First-principles data

Crystal, Space group, Case, Functional, Remark, Result, experimental value
RhNiCu2, R-3m, "(11-20) surface, 5.1 Å film", PBEsol, -, specific surface energy 2.37 J/m², -
Ca2Ni3GaGe4, #115, "neutral V_Ni defect (4-fold site), 30 atoms per supercell", LDA, -, mean density of states in a window of roughly ±0.4 eV centred on EF 0.441 states/eV per atom, -
Cs3PtO4, #139, "Se_O defect, site fraction 1/16", BEEF-vdW, doubtful: it includes the strain energy of another functional's geometry, substitution energy 1.45 eV, -
La8SiGe7, #8, -, PBEsol, -, mean density of states in a window of roughly ±0.4 eV centred on EF 0.804 states/eV per atom; formation energy referenced to the Cmcm phases of LaGe and LaSi 2.365 meV per atom, -
Ta2Mo3, #166, "(0001) facet, 4.6 Å thick layer", PBEsol, -, mean density of states in a window of roughly ±0.2 eV centred on EF 1.282 states/eV per atom, -
Pb2CdSTe2, P-3m1, "(11-20) surface, 6.5 Å film", HSE06, -, specific surface energy 0.32 J/m², -
Au3InSbBi, #11, "(010) facet, 4.1 Å thick layer", PBEsol, -, mean nearest-neighbor separation 2.733 angstrom; film thickness t from the outermost nuclear positions 3.412 angstrom; min. internuclear distance 2.659 angstrom, -
G-phase Ti6Ni7Al16, -, "neutral Ni_Al defect (12-fold site), 29 atoms per supercell", HSE06, -, mean density of states in a window of roughly ±0.4 eV centred on EF 0.281 states/eV per atom, -
tetragonal magnesium fluoride, -, "(110) facet, 16.4 Å thick layer", HSE06, -, VBM depth below vacuum 10.46 eV, -
BaMgAu2Ga, #119, "Cd_Au defect, site fraction 1/10", HSE06, doubtful: it includes the strain energy of another functional's geometry, substitution energy 0.92 eV, -
SrLa5Au6, #65, "(100) facet, 7.9 Å thick layer", MACE-MPA-0 (machine-learned potential), -, specific surface energy 0.62 J/m², -
Ru3PtGeSi3, -, "film with its surfaces parallel to the (110) planes, about 11 Å thick, with lead in place of the outermost silicon", PBEsol, -, mean nearest-neighbor separation 2.469 angstrom; thickness between the outermost atoms 10.97 angstrom; dNN between a substituted site and the rest of the film 2.706 angstrom, -
TaMoN, #129, -, r2SCAN, -, mean density of states in a window of roughly ±0.4 eV centred on EF 0.271 states/eV per atom, -
K2CaSn2S4, #12, "(100) facet, 13.0 Å thick layer", HSE06, -, theoretical electronic band gap 1.74 eV, -
Ba2PbSrO4, #65, -, LDA, -, E_form -2.54 eV per atom, -
Hf2TaS3Se3, R3, "sheet, 2 layers", rVV10, -, mean density of states in a window of roughly ±0.2 eV centred on EF 0.447 states/eV per atom, -
WMoAl2, #99, "neutral V_Mo defect, 32-atom supercell, referenced to the pure elements", r2SCAN, -, formation energy 3.24 eV, -
Ti3NbRu3Co, #38, "neutral V_Ru defect (next to 2 Co, 2 Nb, 4 Ru and 6 Ti), 32-atom supercell, referenced to the pure elements", PBEsol, -, formation energy 2.16 eV, -
Y5Pd4In, #123, "La_Y defect (14-fold site), site fraction 1/20", HSE06, -, substitution energy 0.35 eV, -
Cu2CrSe4, -, "Al_Cu defect in a sheet, site fraction 1/8", r2SCAN, -, electron affinity (EA) 5.20 eV, -
Zr3Ru4Ga, #166, "In_Ga defect, site fraction 1/4", MACE-MPA-0 (machine-learned potential), -, substitution energy 0.56 eV, -
Au4Mg2SiGeS6Se2, #8, -, PBEsol, doubtful: it relaxed to a cell whose proportions differ from the given one's by over 8%, me* 0.41 m_e, -
CsCuBr3 (cesium copper tribromide), #139, "neutral V_Br defect (site 2 of 2), 30 atoms per supercell", GAM, -, theoretical max. energy gap near EF 2.497 eV; theoretical energy of the lowest unoccupied state relative to the highest occupied state 0.000 eV, "undoped CsCuBr3 (orthorhombic, face-sharing octahedral dimers, C2221): band gap 1.8 eV (powder, 300 K, diffuse reflectance UV-Vis)"
rutile SnO2, P42/mnm, "Te substituting for Sn, 1 in 8", MACE-MPA-0 (machine-learned potential), -, substitution energy 2.63 eV, -